DFT results

## SiO2 (P42/mnm, #136), on the lattice of GeO2
DFT-PBEsol results
static εr: 28.8
lab value: unstrained SiO2 (amorphous, vitreous silica): static permittivity 3.8 (293 K)

## SiGe2N4 (I-42d, #122), -1.5% biaxial strain in the (001) plane
DFT-PBEsol results
static εr: 11.1

## ordered Ga0.5Al0.5N (Pmc21, #26), -2% uniaxial strain along [010]
DFT-PBEsol results
static εr: 9.4

## 2H-SnS2
PBE+D3(BJ) results
static εr: 15.4
lab value: static permittivity 17.8 (in the basal plane)

## Al4PAs3 (R3m), -1.5% biaxial strain in the (0001) plane
DFT-PBEsol results
static εr: 11.1

## antifluorite Na2Te, +2.4% uniaxial strain along [111]
DFT-PBE results
static εr: 8.2

## NaCl-type LiH, -0.8% uniaxial strain along [111]
DFT-PBEsol results
static εr: 13.9
lab value: unstrained LiH (Fm-3m): static permittivity 12.9

## SnGeO4 (P2/c)
DFT-PBEsol results
static εr: 14.1

## MgS (P63mc, #186)
DFT-PBEsol results
static εr: 6.7
lab value: MgS (rock salt, Fm-3m): static permittivity 11

## chalcopyrite BeSiN2 (I-42d, #122), -0.8% uniaxial strain along [001]
DFT-PBEsol results
static εr: 8.5

## Ca3WO6 (R-3), at 16 GPa
DFT-PBEsol results
static εr: 11.5
lab value: Ca3WO6 (P21/c) at ambient pressure: static permittivity 15.3 (polycrystal, microwave dielectric measurement)

## LuInO3 (P3m1, #156)
DFT-PBE results
static εr: 28.2

## Ti2Si3C5 (P3m1, #156)
DFT-PBEsol results
remark: doubtful
static εr: 18.1

## Ba2ScTaO6 (P4/mmm), -2.4% biaxial strain in the (001) plane
DFT-PBE results
remark: doubtful
static εr: 83.6

## SiC7 (P-43m, #215)
DFT-PBE results
static εr: 7.1

## YLaO3 (P3m1, #156)
DFT-PBEsol results
static εr: 21.7
lab value: YLaO3 (Pnma): static permittivity 29 (film, La2O3 and Y2O3 combined 1:1)

## ZrO2 (P42/nmc, #137), +3.6% uniaxial strain along [110]
DFT (LDA) results
static εr: 60.2
lab value: unstrained ZrO2 (tetragonal, P42/nmc): static permittivity 26 (ceramic, 298 K, at 100 kHz)

## YOCl (P4/nmm, #129)
DFT-PBEsol results
static εr: 16.8

## Ca2NCl (R-3m, #166)
DFT-PBEsol results
static εr: 13.5

## zinc-blende ZnS (F-43m, #216)
DFT-r2SCAN results
static εr: 8.5
lab value: static permittivity 8.32 (sphalerite, single crystal, clamped (constant strain))

## InSc2YN4 (I-4m2, #119), +1% biaxial strain in the (001) plane
DFT-PBE results
remark: doubtful
static εr: 127.1

## Zn2Na2CSe (P4mm, #99)
DFT-PBEsol results
remark: doubtful
static εr: 23.1

## La2Si2O7 (P21/m)
DFT-r2SCAN results
static εr: 10.8

## ZrS2 (P-3m1, #164), -1% biaxial strain in the (0001) plane
PBE+D3(BJ) results
static εr: 37.4
lab value: unstrained ZrS2 (CdI2 type, P-3m1): static permittivity 34.5 (in the basal plane, 298 K, from oscillator fit to reflectance, infrared reflectance)